MnBi (space group P4/mmm, No. 123)
functional: r2SCAN meta-GGA
magnetisation μ0M in r2SCAN: 0.00 T

hollandite-type BaRu6O12
functional: r2SCAN meta-GGA
largest atomic moment: 0.76 μB
magnetisation: 0.00 T
size of the spin polarisation at Fermi level: 0.00 %

In2MoO6 (space group P41, No. 76)
functional: r2SCAN meta-GGA
volume: 12.5 Å³/atom

CoRuO4 (space group I41md, No. 109)
functional: a test of r²SCAN+U's magnetic order (no splitting calculated)
remark: not an altermagnet
mean altermagnetic splitting in HSE06: 0.000 eV

ZrSnS4 (space group P3m1, No. 156)
functional: r²SCAN+rVV10
magnetic moment: 0.00 μB/atom

Li2CuVO4 (space group Pc, No. 7)
functional: r²SCAN+U
density: 3.70 g/cm³
energy above competing phases: 23 meV/atom

Nd2NiMnO6 (space group C2/m, No. 12)
functional: r²SCAN+U
remark: 4f moments left out
magnetic moment: 0.50 μB/atom

KCaGd2Y3O5Cl6 (space group Cm, No. 8)
functional: HSE06 hybrid DFT
magnetic moment: 0.00 μB/atom

Co2NiCu3As3 (space group C2/m)
functional: r²SCAN+rVV10
density: 8.58 g/cm³
energy above competing phases: 45 meV/atom
cohesive energy: 4.19 eV/atom
states at Fermi level: 0.40 per eV per atom

Zr2TaNb2Mn6Fe2Al2 (space group I-4, No. 82)
functional: r2SCAN meta-GGA
magnetic moment: 0.00 μB/atom

Y2AgCuO4 (space group Pmm2, No. 25)
functional: r2SCAN meta-GGA
formation energy: -2.54 eV/atom

GeBPO5 (space group P212121, No. 19)
functional: r²SCAN+rVV10
formation energy: -2.18 eV/atom

ZnAl2Se4 (space group Cmcm, No. 63)
functional: r2SCAN meta-GGA
volume: 20.0 Å³/atom
experiment: ZnAl2Se4 (I-4): volume = 23.58 Å³/atom (diffraction)

Mn2Ni3Si3 (space group P21/m)
functional: r2SCAN meta-GGA
largest atomic moment: 3.32 μB
size of the spin polarisation at Fermi level: 4 %

CuZrSbO5 (space group P21/c, No. 14)
functional: r²SCAN+rVV10
volume: 11.6 Å³/atom

CaMn5Al7 (space group Imm2, No. 44)
functional: r2SCAN meta-GGA
largest atomic moment: 3.87 μB
magnetisation: 0.00 T
size of the spin polarisation at Fermi level: 0.00 %
lead of parallel spins over the best other order: -33.4 meV per magnetic atom